DFT results

compound & space group & system & method & remark & result & experiment \\
\hline
Zn2Mo3N & P4_132 & (001) surface plane, 8.4 Å thick layer & r2SCAN & - & avg. NN distance rNN 2.204 Å; slab thickness d between the centres of the outermost atoms 7.608 Å; minimum nearest-neighbour distance 1.955 Å & - \\
Ir3TiLa2Si4 & C222 & substitutional As impurity at the Si site (site 2 of 3), 1/12 substitution & r2SCAN+SOC & - & density of states within about 0.4 eV of the Fermi energy 0.576 states/eV per atom & - \\
Ga3Cu2Sc3 & Cmcm & substitutional Hf impurity at the Sc site (next to 4 Cu, 7 Ga and 4 Sc), 1/18 substitution & r2SCAN & - & density of states within about 0.4 eV of the Fermi energy 0.561 states/eV per atom & - \\
lanthanum diselenide & Pma2 & - & HISS & - & calculated largest eigenvalue gap in the neighborhood of the Fermi level 0.850 eV; calculated E_LUMO − E_HOMO 0.850 eV & LaSe2 (P21/c): band gap = 1.06 eV (film, optical transmission) \\
Al2Ti8C3N3 & P3m1 & - & r2SCAN & - & ΔEf -1.3 eV/atom & - \\
Ca3ZnN & Pm-3m & - & RPA@r2SCAN & - & ΔEf -0.5 eV/atom & - \\
Co4IrFe & Pmmm & - & OFR2 & not the ground state; doubtful: it includes the strain energy of another functional's geometry & ΔEf 0.1 eV/atom & - \\
ZnPd4Mn3 & I4/mmm & neutral Pd vacancy, relative to the pure elements, supercell of 32 atoms & r2SCAN & - & E_f 1.9 eV & - \\
Hg3Cd4S6Se & R3m & neutral S vacancy (site 6 of 6), relative to the pure elements, supercell of 42 atoms & TM & doubtful: it includes the strain energy of another functional's geometry & E_f 1.8 eV & - \\
BaSrMg2Si2 & P4mm & - & AM05 & - & density of states within about 0.4 eV of the Fermi energy 0.173 states/eV per atom & - \\
GaLaSe2 & Pmc2_1 & neutral La vacancy, supercell of 32 atoms & r2SCAN & - & calculated largest eigenvalue gap in the neighborhood of the Fermi level 0.690 eV; calculated E_LUMO − E_HOMO 0.000 eV & - \\
CdV2Br6 & - & neutral Br vacancy (next to 3 V) in a sheet, supercell of 27 atoms & LDA & not the ground state & EA 4.0 eV & - \\
orthorhombic europium(III) fluoride & - & - & PBEsol & - & max. atomic spin moment ms 5.984 μB & - \\
NiPt6Co5 & Immm & - & EAM (force field) & - & K0 232 GPa & - \\
Cu7SrO12 & Im-3 & substitutional F impurity at the O site, 1/24 substitution & HSE06 & doubtful: the cells may differ in a second way, such as a distortion that only some of them made, so their differences needn't come from the stated change & density of states within about 0.4 eV of the Fermi energy 0.108 states/eV per atom & - \\
TiGeO4 & I-4m2 & (100) surface plane, 5.6 Å thick layer & r2SCAN+SOC & - & EA 4.3 eV & - \\
CePd2Al2In6 & C2/m & - & r2SCAN & - & density of states within about 0.4 eV of the Fermi energy 0.441 states/eV per atom; spin polarisation of the electronic states near the Fermi level 37.65 %; max. atomic spin moment ms 1.071 μB & - \\
BiSrO2Br & P2_1/m & (110) surface plane, 10.8 Å thick layer & SevenNet-0 (machine-learned potential) & - & specific surface energy 0.3 J/m2 & - \\
SnSrCs2GeSe4 & Cm & - & HSE06 & doubtful: it includes the strain energy of another functional's geometry & ΔH_mix relative to Cs2SrSn2Se4 (C2/m) and Cs2SrGe2Se4 (C2/m) -3.569 meV per atom & - \\
GaCoFe2C & P2/m & substitutional N impurity at the C site, 1/6 substitution & PBEsol+DMFT & - & largest long-lived d-shell local moment in the paramagnetic state 1.089 μB; largest instantaneous d-electron local moment 2.025 μB & - \\
NbTi3Ge8 & C222 & neutral Ti vacancy (site 2 of 2), supercell of 24 atoms & r2SCAN+SOC & - & density of states within about 0.4 eV of the Fermi energy 0.394 states/eV per atom & - \\
Mo2WS3Te3 & Cm & 2D slab, 1-layer & r2SCAN+D3(BJ) & - & hole eff. mass (directional harmonic avg.) 3.909 m_e & - \\
Ca2TiVO6 & C2/m & - & PBEsol+DMFT & - & largest long-lived d-shell local moment in the paramagnetic state 0.893 μB; largest instantaneous d-electron local moment 1.550 μB & - \\
W2Se3Te & P2/m & - & r2SCAN+D3(BJ)-ATM & - & calculated VBM–CBM gap 1.0 eV & - \\
Pt2Ta5Ti & P-4m2 & - & EAM (force field) & - & elastic constant C44 28.12 GPa; Poisson's ratio (Voigt–Reuss–Hill average) 0.374; vL (polycrystal) 3.837 km/s; transverse elastic wave velocity in the polycrystal 1.722 km/s; θD from elastic constants 220.7 K & - \\
Ni3PdGeSi & P3m1 & (11-20) surface plane, 4.0 Å thick layer & PET-OMat-S (machine-learned potential) & - & specific surface energy 1.4 J/m2 & - \\
YTiCu5Pd & Pmm2 & - & HSE06 & - & calculated VBM–CBM gap 0.0 eV & - \\
W2InRbO8 & P-3m1 & substitutional P impurity at the O site (1-fold site), 12.5% P substitution & PBEsol+SOC & - & total spin moment ms of the cell 1 μB; max. atomic spin moment ms 0.323 μB; largest absolute orbital contribution to an atom's magnetic moment 0.096 μB & - \\
Rh4ScLa2Ge3 & C222 & substitutional Ga impurity at the Ge site (8-fold site), 1/9 substitution & r2SCAN+D3(BJ) & doubtful: it includes the strain energy of another functional's geometry & ΔE_sub 0.3 eV & - \\
rock-salt indium phosphide & Fm-3m & substitutional As impurity at the P site, 1/27 substitution & PBEsol & - & ΔE_sub 0.0 eV & - \\
SnGa2ZnN4 & Pmm2 & substitutional Pb impurity at the Sn site, 1/4 substitution & LDA & doubtful: it includes the strain energy of another functional's geometry & ΔE_sub 1.9 eV & - \\
HfInCuSe4 & Imma & substitutional Cd impurity at the Cu site, 1/4 substitution & HSE06 & doubtful: it includes the strain energy of another functional's geometry & ΔE_sub 0.1 eV & - \\